First-principles data

Crystal & Symmetry & Case & Theory & Volume [Å³/atom] & observed \\
\hline
Cl₆K₂S & Fm-3m & - & HSE06 & 26.6 & - \\
MoTa₂Ti₂ & P-1 & - & r2SCAN & 17.1 & - \\
Ba₂O₄Pt & Cmmm & - & MACE-MPA-0 (machine-learned potential) & 20.1 & - \\
CuBiZrS4 & Imma & at 0.5 GPa & HSE06 & 22.4 & - \\
GeNa₂SnTe₄ & Fmm2 & - & r2SCAN & 37.2 & - \\
O₃PdSr & P6₃mc & - & r2SCAN & 13.9 & - \\
Si2Al & P4/mmm & - & r2SCAN & 15.3 & - \\
vanadium(IV) selenide & Pbca & - & MACE-MPA-0 (machine-learned potential) & 19.2 & - \\
AsB₅N₄ & I-4 & - & GFN1-xTB (tight binding) & 7.3 & - \\
BaSb₂Sr₂ & P-3m1 & - & PET-OMAD-S (machine-learned potential) & 39.1 & - \\
CuInMg₂Se₄ & Cm & - & optB88-vdW & 26.5 & - \\
Ca2PtNi3 & R-3m & - & PET-OMat-S (machine-learned potential) & 16.3 & - \\
Cd₆S₄SeTe & Cm & - & Stillinger-Weber (force field) & 26.7 & - \\
Ge2SiN4 & Imma & -1.5% biaxial strain in the (001) plane & PET-OMAD-S (machine-learned potential) & 9.2 & - \\
Sr4As2ClBr & P2/m & +1% biaxial strain in the (100) plane & PET-MAD-S 1.6 (machine-learned potential) & 32.6 & - \\
Ti4N & Cmmm & - & PET-OMat-S (machine-learned potential) & 14.6 & - \\
InNTi₂ & R-3m & - & SOGGA & 14.0 & - \\
Sc2Sn2O7 & C2/m & - & MACE-MPA-0 (machine-learned potential) & 14.8 & - \\
GaAl3N4 & P3m1 & +1.2% uniaxial strain along [0001] & r2SCAN & 10.7 & - \\
PdSn₂ & Fm-3m & ε_[001] = +3%, uniaxial & PET-OMAD-S (machine-learned potential) & 22.5 & unstrained PdSn2 (I41/acd): volume = 21.37 Å³/atom (diffraction) \\
Ca6S5Se & C2/m & -2% uniaxial strain along [100] & MACE-MPA-0 (machine-learned potential) & 23.7 & - \\
Al₂As₃In₂Sb & P-4m2 & - & PBEsol & 26.8 & - \\
YRh2Ga3 & P6/mmm & - & PET-MAD-S 1.6 (machine-learned potential) & 16.7 & - \\
BiCsLi₂ & Pmmn & - & PBEsol & 32.5 & - \\